Calculated properties

graftonite-type Fe3P2O8 was studied in r2SCAN+U (remark: the magnetic order is undecided), where its maximum magnetic moment on an individual atom equals 3.41 Bohr magnetons, its magnetization equals 0.31 T and its energy gain of the FM state over the most stable alternative spin configuration equals -5 meV per magnetic atom.
Within r²SCAN, TcReSr2O6 (No. 225) is found to have a ΔHf of -2.37 eV atom⁻¹.
Within r²SCAN, Na11Mn8P9O4 (No. 5) is found to have a ρ_calc of 2.96 g/cm³, a decomposition energy ΔEd (compound minus competing phases) of 43 meV per atom and a cohesive energy (E_coh) of 3.57 eV atom⁻¹.
SrLa4Sb4Se (I4/mmm) was studied in r²SCAN, where its ΔHf equals -1.68 eV atom⁻¹.
Au3Er3Sb4 (No. 220) was studied in r²SCAN (remark: 4f moments left out), where its magnetic moment per atom equals 0.00 μB per atom.
The (110) surface of B2 NiTi (No. 221) (spin polarization neglected) was studied in r²SCAN, where its surface formation energy equals 1.78 J m⁻².
Within PBE, B2 NiHf is found to have a ρ_calc of 12.20 g/cm³, a decomposition energy ΔEd (compound minus competing phases) of 91 meV per atom, a cohesive energy (E_coh) of 6.00 eV atom⁻¹ and a DOS at EF of 0.87 per eV per atom.
PbCdPt (No. 62) was studied in r²SCAN, where its ρ_calc equals 12.80 g/cm³, its decomposition energy ΔEd (compound minus competing phases) equals 75 meV per atom, its cohesive energy (E_coh) equals 3.42 eV atom⁻¹ and its DOS at EF equals 0.29 per eV per atom.
Within r2SCAN+rVV10, SrRa7O8 (No. 123) (remark: without LO-TO splitting) is found to have a highest-frequency Γ mode without LO–TO splitting of 444 cm⁻¹.
W3In2O12 (No. 13) was studied in r²SCAN, where its ρ_calc equals 7.66 g/cm³, its decomposition energy ΔEd (compound minus competing phases) equals 6 meV per atom and its cohesive energy (E_coh) equals 5.86 eV atom⁻¹.
Within r2SCAN+rVV10, Co2KO4 (No. 11) is found to have a calculated energy gap of 0.00 eV.
As measured, MnNa2O4 (phase not stated) has a formation enthalpy of -1156 kJ/mol (298 K). Within r2SCAN+U+rVV10, MnNa2O4 (No. 63) is found to have a ΔHf of -1.58 eV atom⁻¹.
Within PBEsol+DMFT at 600 K, β-MnO2 (No. 136) (double counting: following, kelvin: 600) is found to have a magnetic-ion character at the poorer band edge in DMFT, set to 0 if gapless or if a wide band determines the gap of 55 %.
Mo2RbBr4Cl3 (No. 5) was studied in r2SCAN+U, where its ρ_calc equals 3.88 g/cm³ and its decomposition energy ΔEd (compound minus competing phases) equals 37 meV per atom.
Within r²SCAN, Fe5CoB2 (Amm2) is found to have a maximum magnetic moment on an individual atom of 3.01 Bohr magnetons, a magnetization of 2.14 T, an abs((N_↑ − N_↓)/(N_↑ + N_↓)) at EF of 2 % and an energy gain of the FM state over the most stable alternative spin configuration of 18 meV per magnetic atom.
Within r²SCAN, HAsO3 (No. 8) is found to have a volume per atom of 9.7 Å3/atom.
Experiment gives Ni3Y (R-3m) a saturation moment per atom of 0.03 μB (magnetic measurement). Within r²SCAN, Ni3Y (No. 166) is found to have a magnetic moment per atom of 0.17 μB per atom.
SnCu2Br6 (No. 5) was studied in r2SCAN+rVV10, where its ρ_calc equals 5.00 g/cm³, its decomposition energy ΔEd (compound minus competing phases) equals 15 meV per atom and its cohesive energy (E_coh) equals 2.84 eV atom⁻¹.
UOsSi (P63/mmc) was studied in r²SCAN, where its ρ_calc equals 13.79 g/cm³, its decomposition energy ΔEd (compound minus competing phases) equals 84 meV per atom, its cohesive energy (E_coh) equals 6.58 eV atom⁻¹ and its DOS at EF equals 0.88 per eV per atom.
ReVCl6 (No. 149) was studied in PBE with spin-orbit coupling in second variation, where its PBE magnetic anisotropy constant K equals -7.31 MJ/m³, its MAE per magnetic atom (PBE) equals -4.524 meV and its m_orb of the most magnetic atom (PBE) equals -0.075 Bohr magnetons.
As measured, FeSbS (P21/c) has a volume of 16.59 Å³/atom (diffraction). arsenopyrite-type FeSbS was studied in PBEsol, where its volume per atom equals 16.0 Å3/atom.
Within r2SCAN+U, CoK3O4 (No. 62) is found to have a G-modulus of 14 GPa and an elastic modulus of 38 GPa.
Al4B6O15 (R3) was studied in r2SCAN0, where its ΔHf equals -2.95 eV atom⁻¹.
TlCuFeS2 (Cc) was studied in r²SCAN, where its ρ_calc equals 6.45 g/cm³, its decomposition energy ΔEd (compound minus competing phases) equals 85 meV per atom and its cohesive energy (E_coh) equals 3.70 eV atom⁻¹.